Task: estimate the PBEsol+U result for trigonal Cu3In2ScO6 in P-3m1.
Answer: volume 13.3 Å³/atom

Task: estimate the PBEsol result for a two-dimensional (2D) nanosheet of Zr2S2SeTe (remark: doubtful).
Answer: density of states within about 0.2 eV of the Fermi level 0.132 states/eV per atom

Task: estimate the SevenNet-l3i5 (machine-learned potential) result for rhombohedral Mn2Ni4AuSi in R-3m.
Answer: volume 12.4 Å³/atom

Task: estimate the PBE result for Mo4FeSe8 in F-43m.
Answer: density 6.635 g/cm³, mean distance to the nearest neighbour 2.448 Å, lattice constant a 10.24 Å and mean distance from the Fe site to its 4 nearest neighbours 2.404 Å

Task: estimate the r2SCAN result for tetragonal Hf3TiO8 in I-42m (+1.2% strain applied along the [110] axis).
Answer: calculated smallest direct gap 3.945 eV

Task: estimate the r2SCAN result for monoclinic Hf2ZrMoC4 in C2/m.
Answer: calculated band gap 0.00 eV

Q: What does PBE+D3(BJ) give for trigonal MoVS3Te in P3m1 ((0001) plane strained biaxially by +2.4%, remaining dimensions unchanged)?
A: The calculated band gap is 0.00 eV.

Task: estimate the PBE+D3(BJ) result for trigonal Sc2TeSe in P3m1.
Answer: lattice constant a 3.844 Å, lattice constant c 22.37 Å, density 5.159 g/cm³, mean distance to the nearest neighbour 2.769 Å, shortest distance from Se to its first shell of neighbours 2.608 Å and longest distance from Se to its first shell of neighbours 2.813 Å

Task: estimate the PBE result for monoclinic AgCd2GaO4 in P2/m.
Answer: volume 12.9 Å³/atom

Q: What does PBEsol give for trigonal In5AlN6 in P3m1?
A: The volume is 14.6 Å³/atom.

Q: What does PBE give for NaLuTi2O6 in Amm2 (at 7.5 GPa)?
A: The longest distance from Na to its first shell of neighbours is 2.691 Å and the change in volume is -5.414 %.

Q: What does optB88-vdW give for Mg2PTe2 in P63/mmc (remark: doubtful: it includes the strain energy of another functional's geometry)?
A: The formation energy is -0.28 eV/atom.

Task: estimate the LDA result for Sr2SnTiO6 in Amm2.
Answer: formation energy -3.09 eV/atom

Q: What does PBEsol give for trigonal SiC in P3m1 (remark: without LO-TO splitting)?
A: The highest zone-center phonon is 920 cm-1.
Experimentally, SiC (3-layer polytype, F-43m) has a highest zone-centre phonon of 795 cm⁻¹ (Raman).

Q: What does PBEsol give for hexagonal HfNbCN in P-6m2?
A: The density is 9.341 g/cm³, the mean distance to the nearest neighbour is 2.148 Å, the lattice constant a is 3.720 Å, the lattice constant c is 4.412 Å and the mean distance from the Hf site to its 4 nearest neighbours is 2.162 Å.

Task: estimate the MACE-MPA-0+D3(BJ) (machine-learned potential) result for BSb in F-43m.
Answer: volume 18.3 Å³/atom

Task: estimate the PBE result for monoclinic NaLiIr2O4 in P2/m.
Answer: lattice constant a 5.192 Å, lattice constant b 3.224 Å, lattice constant c 5.587 Å, density 9.104 g/cm³, mean distance to the nearest neighbour 2.157 Å and β of the conventional cell 111.1 °

Task: estimate the r2SCAN result for trigonal Ti2ZrS3Se3 in P3m1.
Answer: calculated band gap 0.00 eV

Task: estimate the PBEsol result for hexagonal Y2MnNiO6 in P-6m2 (remark: doubtful).
Answer: density of states within about 0.2 eV of the Fermi level 0.245 states/eV per atom and spin polarisation near the Fermi level 26.94 %

Task: estimate the PET-OMat-S (machine-learned potential) result for rhombohedral FeIr3Sn4 in R3 (remark: not the ground state).
Answer: volume 17.5 Å³/atom

Q: What does LDA give for rhombohedral InGaAsSb in R3m (biaxial ε∥ = +1.5%, (0001) plane)?
A: The volume is 28.4 Å³/atom.

Task: estimate the PW91 result for tetragonal ZrCuSi2 in P4/nmm.
Answer: density of states within about 0.2 eV of the Fermi level 0.390 states/eV per atom

Q: What does PBEsol give for monoclinic Mn2Fe2Co in Cm (biaxial ε∥ = +2.4%, (001) plane) (remark: doubtful)?
A: The density of states within about 0.2 eV of the Fermi level is 1.462 states/eV per atom, the spin polarisation near the Fermi level is -9.83 %, the largest spin moment on one atom is 1.373 μB, the energy relative to the unstrained cell is 14.54 meV/atom and the mean in-plane stress, positive in tension is 9.123 GPa.

Q: What does RPBE give for a two-dimensional (2D) nanosheet of CuSnO2 (in-plane εxx = εyy = +2.4%)?
A: The lowest optical phonon at the zone centre (negative if imaginary) is 142.1 cm⁻¹.